Computed values

r²SCAN+D3(BJ)-ATM predicts that Cd substituting for V in NbVO5 (Pnma) (1 in 4) has a calculated widest gap near the Fermi level of 0.857 eV and a calculated gap between filled and empty levels of 0.651 eV.
r²SCAN gives a Pb_In center (site 4 of 4) in triclinic In2SiO5 (#2) (substituted fraction x = 1/8) a calculated widest gap near the Fermi level of 1.178 eV and a calculated gap between filled and empty levels of 0.000 eV.
In the lab, GdNbO4 (C2/c) shows a band gap of 4.93 eV (monoclinic fergusonite, powder, UV-vis diffuse reflectance). CAM-B3LYP predicts that fergusonite gadolinium niobate has a calculated widest gap near the Fermi level of 8.219 eV, a calculated gap between filled and empty levels of 8.219 eV and a largest spin moment on one atom of 6.846 μB.
GGA-PBEsol gives rhombohedral Ca2LaRuO6 (#148) a calculated widest gap near the Fermi level of 0.325 eV and a calculated gap between filled and empty levels of 0.325 eV.
HSE predicts that K2ZnF4 (I4/mmm) has a calculated widest gap near the Fermi level of 6.733 eV and a calculated gap between filled and empty levels of 6.733 eV.
DFT-LDA predicts that a neutral Va_Zn center in orthorhombic Sn2ZnO3 (#31) (supercell of 24 atoms) has a calculated widest gap near the Fermi level of 0.343 eV and a calculated gap between filled and empty levels of 0.000 eV.
GW (G0W0@PBE) gives a Sb_P center (next to 4 N) in orthorhombic P4N6O (#58) (substituted fraction x = 1/16) a calculated widest gap near the Fermi level of 4.857 eV and a calculated gap between filled and empty levels of 4.857 eV.
HSE gives a neutral In vacancy in InGa2AlSb4 (P-42m) (32-atom cell) a calculated widest gap near the Fermi level of 0.473 eV and a calculated gap between filled and empty levels of 0.000 eV.
HSE predicts that a neutral Li interstitial in Sn12GeSiO16 (P3m1) (30-atom cell) has a calculated widest gap near the Fermi level of 2.217 eV and a calculated gap between filled and empty levels of 0.000 eV.
In experiments on undoped CuInS2 (I-42d), the band gap is 1.5 eV (optical absorption and thermoreflectance). mBEEF predicts that Ga substituting for In in chalcopyrite CuInS2 (I-42d) (10% Ga) has a calculated widest gap near the Fermi level of 0.607 eV and a calculated gap between filled and empty levels of 0.607 eV.
In the lab, Cu3Nb2O8 (P-1) shows a band gap of 2.5 eV (film, 145 nm, 295 K, UV-vis absorption edge). HSE gives an In_Cu center (site 1 of 2) in triclinic Cu3Nb2O8 (#2) (substituted fraction x = 1/6) (remark: not the ground state; doubtful) a calculated widest gap near the Fermi level of 1.751 eV.
revPBE0 predicts that a Te_S center (site 4 of 6) in trigonal ZrSn4S6Se4 (#156) (substituted fraction x = 1/18) has a calculated widest gap near the Fermi level of 1.994 eV and a calculated gap between filled and empty levels of 1.994 eV.
GGA-PBEsol gives a neutral H_i center in rhombohedral SrCeN2 (#166) (supercell of 28 atoms) a calculated widest gap near the Fermi level of 1.006 eV and a calculated gap between filled and empty levels of 0.000 eV.
GGA-PBEsol gives a neutral S-on-Te antisite (site 3 of 3) in Mo4S3Se2Te3 (Pm) (24-atom cell) a calculated widest gap near the Fermi level of 0.731 eV and a calculated gap between filled and empty levels of 0.731 eV.
DD-RSH-CAM gives a N_O center (4-fold site) in monoclinic Rb2Li2ThO4 (#12) (substituted fraction x = 1/16) (remark: doubtful) a calculated widest gap near the Fermi level of 4.743 eV.
B1WC predicts that trigonal Ga3AlP4 (#156) has a calculated widest gap near the Fermi level of 2.260 eV and a calculated gap between filled and empty levels of 2.260 eV.
When undoped BaSi2 (orthorhombic BaSi2 type, Pnma) is measured, the band gap is 1.3 eV (300 K, indirect). HSE predicts that Se substituting for Si in BaSi2 (P4332) (1 in 32) (remark: doubtful) has a calculated widest gap near the Fermi level of 0.341 eV and a calculated gap between filled and empty levels of 0.341 eV.
GGA-PBEsol gives monoclinic CdAt3 (#5) a calculated widest gap near the Fermi level of 1.304 eV and a calculated gap between filled and empty levels of 1.304 eV.
PBE0 predicts that HfSnS4 (P3m1) has a calculated widest gap near the Fermi level of 2.674 eV and a calculated gap between filled and empty levels of 2.674 eV.
Experiment gives Ba2IrO4 (I4/mmm) a band gap of 0.11 eV (film, 295 K, optical absorption edge). HSE predicts that a S_O center in tetragonal Ba2IrO4 (#123) (substituted fraction x = 1/16) (remark: not the ground state) has a calculated widest gap near the Fermi level of 1.533 eV, a calculated gap between filled and empty levels of 1.533 eV, a net spin moment of the cell of 12 μB and a largest spin moment on one atom of 1.413 μB.
r²SCAN+rVV10 predicts that a Ta_Mo center in orthorhombic ZnTeMoO6 (#18) (substituted fraction x = 1/4) has a calculated widest gap near the Fermi level of 2.299 eV and a calculated gap between filled and empty levels of 0.307 eV.
Experimentally, Ag2HgI4 (I-4) has a band gap of 2.45 eV (nanostructure, diffuse reflectance). r²SCAN+D4 gives Ag2HgI4 (I-4) a calculated widest gap near the Fermi level of 1.590 eV and a calculated gap between filled and empty levels of 1.590 eV.
HSE predicts that a neutral Va_Ga center (site 1 of 2) in rhombohedral In3Ga2Al2P7 (#160) (supercell of 42 atoms) has a calculated widest gap near the Fermi level of 0.650 eV and a calculated gap between filled and empty levels of 0.000 eV.
In experiments on ScVO4 (I41/amd), the optical gap is 3.49 eV (77 K, lowest band of the luminescence excitation spectrum). PBEsol+U predicts that scheelite scandium vanadate has a calculated widest gap near the Fermi level of 2.666 eV and a calculated gap between filled and empty levels of 2.666 eV.
HSE gives cubic rhodium trifluoride (RhF3) (#227) a calculated widest gap near the Fermi level of 3.180 eV and a calculated gap between filled and empty levels of 3.180 eV.
As measured, Ag2CdGeS4 (Pna21) has an optical gap of 2.32 eV (at an unstated temperature, by diffuse reflectance spectroscopy). rVV10 gives Ag2CdGeS4 (I-42m) a calculated widest gap near the Fermi level of 0.416 eV and a calculated gap between filled and empty levels of 0.416 eV.
GGA-PBEsol gives an As_Se center in monoclinic Mg2Zn2SeTe3 (#6) (substituted fraction x = 1/4) a calculated widest gap near the Fermi level of 0.876 eV and a calculated gap between filled and empty levels of 0.000 eV.
DD-r²SCANH predicts that trigonal Cs2SrMnBr6 (#164) has a calculated widest gap near the Fermi level of 6.204 eV, a calculated gap between filled and empty levels of 6.204 eV and a largest spin moment on one atom of 4.723 μB.
HSE gives orthorhombic Na2Ga2GeSe6 (#43) a calculated widest gap near the Fermi level of 2.827 eV and a calculated gap between filled and empty levels of 2.827 eV.
r²SCAN predicts that a neutral Va_S center (next to 1 Ac, 3 Na and 2 Y) in monoclinic Na2AcYS4 (#10) (supercell of 32 atoms) has a calculated widest gap near the Fermi level of 2.392 eV and a calculated gap between filled and empty levels of 0.320 eV.
HSE predicts that a Sb_Te center in cubic antiperovskite Na3TeH (substituted fraction x = 1/8) (remark: doubtful: the k-mesh, or the interpolation on it, may be too coarse) has a calculated widest gap near the Fermi level of 1.872 eV and a largest spin moment on one atom of 0.430 μB.
HSE gives a Ga_Al center (site 2 of 5) in monoclinic InAl5P2Sb4 (#8) (doped with 6.67% gallium) a calculated widest gap near the Fermi level of 0.845 eV and a calculated gap between filled and empty levels of 0.845 eV.